First-principles data

* coronene (C24H12), at 1 GPa: HISS calculated E_g^dir 3.221 eV; vs experiment: C24H12 (P21/c): optical gap = 2.8 eV (film, 100 nm, electron energy-loss spectroscopy)
* TaTiW4 [C2/m], +1.6% uniaxial strain along [010]: r²SCAN atomic volume 16.4 A^3/atom